Simulation summary

As measured, Ta2Se (P4/nmm) has a band gap of 0 eV (a metal, no gap).
Task: estimate the DFT (r2SCAN) result for Ta2Se (P4/nmm).
Answer: computed band gap 0.00 eV

Q: What does DFT (r2SCAN) give for Ta7Mo5Os4 (P-43m)?
A: The computed band gap is 0.00 eV.

Q: What does DFT (r2SCAN) give for RbCa23Zr3TaO32 (Amm2)?
A: The computed band gap is 4.11 eV.

Q: What does hybrid DFT (HSE06) give for Li2SrSiO4 (Ama2)?
A: The computed band gap is 6.62 eV.

When Si0.5Ge0.5 (alloy, amorphous) is measured, the optical gap is 1.45 eV (film, hydrogenated a-Si,Ge:H, about 50 at.% Ge, glow discharge, Tauc plot).
Task: estimate the hybrid DFT (HSE06) result for wurtzite GeSi.
Answer: computed band gap 0.97 eV

Q: What does r2SCAN+rVV10 give for Cs2AgYCl6 (Fm-3m)?
A: The computed band gap is 4.44 eV.

Q: What does hybrid DFT (HSE06) give for Ba4Mo3O12(SeO3) (P1)?
A: The computed band gap is 4.53 eV.

Task: estimate the hybrid DFT (HSE06) result for HfAuIn (P63mc).
Answer: computed band gap 0.00 eV

Task: estimate the DFT (LDA) result for Pd38Zn6As (Amm2).
Answer: computed band gap 0.00 eV

As measured, ZnSnP2 (I-42d) has a band gap of 1.66 eV.
Q: What does hybrid DFT (HSE06) give for chalcopyrite ZnSnP2?
A: The computed band gap is 1.73 eV.

When SrZnO2 (Pnma) is measured, the band gap is 3.95 eV (nanostructure, optical absorption edge).
Q: What does DD-r2SCANH with spin-orbit coupling give for SrZnO2 (P3121)?
A: The computed band gap is 5.08 eV.

Q: What does hybrid DFT (HSE06) give for ZrPb2 (P6222)?
A: The computed band gap is 0.00 eV.

Q: What does DFT (r2SCAN) give for ZrAgIn (Pnma)?
A: The computed band gap is 0.00 eV.

As measured, CuI (F-43m) has a band gap of 3.1 eV (γ, direct).
Q: What does an optimally tuned hybrid with spin-orbit coupling give for gamma-CuI?
A: The computed band gap is 3.00 eV.

Task: estimate the hybrid DFT (HSE06) result for HfNI (R-3m).
Answer: computed band gap 1.79 eV

Task: estimate the DFT (r2SCAN) result for Fe2Pd7 (C2/m).
Answer: computed band gap 0.00 eV